Sc₃GaO (space group Cmcm, #63) by r2SCAN => shear modulus 76.1 GPa, Young's modulus 185 GPa, Poisson ratio 0.21, density 4.40 g/cm³, hydrostatic bulk modulus 107 GPa, universal anisotropy index 0.11
C₁₂H₆F₂N₂O₄Zn (space group Fdd2, #43) by r²SCAN+rVV10 => shear modulus 8.0 GPa, Young's modulus 21.0 GPa, Poisson ratio 0.32, density 2.01 g/cm³, hydrostatic bulk modulus 16.7 GPa, universal anisotropy index 4.5
Rb₂Sn₂O₃ (space group R-3m, #166) by r2SCAN => shear modulus 22.6 GPa, Young's modulus 54.1 GPa, Poisson ratio 0.20, density 4.65 g/cm³, hydrostatic bulk modulus 26.8 GPa, universal anisotropy index 1.3
Hf₂Ni₃Si₄ (space group Cmce, #64) by r2SCAN => shear modulus 104 GPa, Young's modulus 265 GPa, Poisson ratio 0.27, density 8.98 g/cm³, hydrostatic bulk modulus 192 GPa, universal anisotropy index 0.07
Rh₄Cu₃Sb (space group I4/mmm, #139) by r2SCAN => shear modulus 58.6 GPa, Young's modulus 161 GPa, Poisson ratio 0.37, density 11 g/cm³, hydrostatic bulk modulus 207 GPa, universal anisotropy index 4.4
MgSO₄ (space group Pnma, #62) by r2SCAN => shear modulus 49.5 GPa, Young's modulus 122 GPa, Poisson ratio 0.23, density 2.93 g/cm³, hydrostatic bulk modulus 73.3 GPa, universal anisotropy index 0.27 [observed: MgSO4 (Cmcm): density 2.93 g/cm³, bulk modulus 64.11 GPa (neutron powder diffraction to 6.4 GPa at room temperature)]
TiAu4Al (space group C2/m) by r2SCAN => shear modulus 47.1 GPa, Young's modulus 129 GPa, Poisson ratio 0.36, density 14.4 g/cm³, hydrostatic bulk modulus 157 GPa, universal anisotropy index 1.8
Ag2BiO3 (space group Pnn2) by r2SCAN => shear modulus 12.7 GPa, Young's modulus 36.5 GPa, Poisson ratio 0.44, density 8.60 g/cm³, hydrostatic bulk modulus 105 GPa, universal anisotropy index 6.3
Ti₄IrZn₃ (space group P4/mmm, #123) by r2SCAN => shear modulus 52.4 GPa, Young's modulus 140 GPa, Poisson ratio 0.34, density 7.95 g/cm³, hydrostatic bulk modulus 144 GPa, universal anisotropy index 2.5
MgNiRh (space group Imma, #74) by r2SCAN => shear modulus 72.8 GPa, Young's modulus 189 GPa, Poisson ratio 0.30, density 7.23 g/cm³, hydrostatic bulk modulus 154 GPa, universal anisotropy index 0.28
RbZn₂(BO₃)Cl₂ (space group R32, #155) by r2SCAN => shear modulus 14.1 GPa, Young's modulus 37.3 GPa, Poisson ratio 0.32, density 2.94 g/cm³, hydrostatic bulk modulus 27.6 GPa, universal anisotropy index 3.8
Ca₂NiPtN (space group P4/mmm, #123) by r2SCAN => shear modulus 50.3 GPa, Young's modulus 128 GPa, Poisson ratio 0.27, density 6.67 g/cm³, hydrostatic bulk modulus 88.7 GPa, universal anisotropy index 0.92
PtSi (space group I4/mcm, #140) by r2SCAN => shear modulus 41.1 GPa, Young's modulus 112 GPa, Poisson ratio 0.36, density 9.45 g/cm³, hydrostatic bulk modulus 134 GPa, universal anisotropy index 6.9 [observed: PtSi (MnP type, Pnma): density 12.394 g/cm³ (X-ray density)]
GdCo₄B₄ (space group P4₂/nmc, #137) by r2SCAN => shear modulus 114 GPa, Young's modulus 294 GPa, Poisson ratio 0.29, density 8.29 g/cm³, hydrostatic bulk modulus 236 GPa, universal anisotropy index 0.61
ScMnNi₄ (space group F-43m, #216) by r2SCAN => shear modulus 76.6 GPa, Young's modulus 199 GPa, Poisson ratio 0.30, density 7.30 g/cm³, hydrostatic bulk modulus 164 GPa, universal anisotropy index 0.13
TlAgO₂ (space group R-3m, #166) by r2SCAN => shear modulus 17.6 GPa, Young's modulus 49.9 GPa, Poisson ratio 0.42, density 8.78 g/cm³, hydrostatic bulk modulus 99.3 GPa, universal anisotropy index 8.9